Simulation summary

crystal, symmetry, system, theory, remark, result, measured
Rh₆CoFe₇, No. 123, -, r²SCAN, -, cell volume per atom 13 Å3/atom, -
Cu₆PbO₈, No. 225, -, r2SCAN+U+rVV10, -, density ρ 6.04 g/cc; formation energy with respect to competing phases 42 meV/atom, "density 6.1 g/cm³ (murdochite, calculated from unit cell, X-ray)"
Ga₂Be₄Ge₃SiN₁₀, No. 5, (041) facet, r²SCAN, may be polar, surface energy γ 3.3 J/m2, -
Hf₂CoO₅, No. 11, -, r2SCAN+U, -, maximum magnetic moment on an individual atom 2.53 μB; μ_0M_s 0.00 T; FM stabilisation energy against the most favourable competing order -29 meV per magnetic atom, -
Th₉La₃Sb₁₃Te₃, No. 146, -, r2SCAN+rVV10, -, magnetic moment 0.0 μB per atom, -
NbHf₂Co₂N₅, No. 164, -, r²SCAN, the magnetic order is undecided, maximum magnetic moment on an individual atom 1.84 μB; μ_0M_s 0.37 T; magnitude of the spin polarization at the Fermi level 96 %; FM stabilisation energy against the most favourable competing order 1 meV per magnetic atom, -
Ni₄Fe₃NaSb₄, No. 215, -, r²SCAN, -, cell volume per atom 17 Å3/atom, -
NbCrO₅, No. 2, -, r2SCAN+U+rVV10, -, formation enthalpy -2.3 eV per atom, -
Zn₅N₃, No. 166, -, r2SCAN+rVV10, -, cell volume per atom 13 Å3/atom, -
FeNb₂, No. 139, -, r²SCAN, -, magnetic moment 0.3 μB per atom, -
Zn₂IrSb, No. 194, -, r2SCAN+rVV10, -, formation enthalpy 0.0 eV per atom, -
ZrTa2Zn, F-43m, -, r²SCAN, -, magnetic moment 0.0 μB per atom, -
ScGa2N3, Cmc21, -, r²SCAN, -, calculated minimum direct band gap 2.94 eV, -
Rh₂Ga₄FeCu₅O₁₃, No. 187, -, r2SCAN+U, the magnetic order is undecided, maximum magnetic moment on an individual atom 3.54 μB; μ_0M_s 0.00 T, -
monoclinic Cu₂SiS₃, -, -, r²SCAN, -, calculated energy band gap 1.6 eV, band gap 2.56 eV (powder)
Cd₂Na₂OTe₂, No. 12, -, r²SCAN, -, formation enthalpy -0.9 eV per atom, -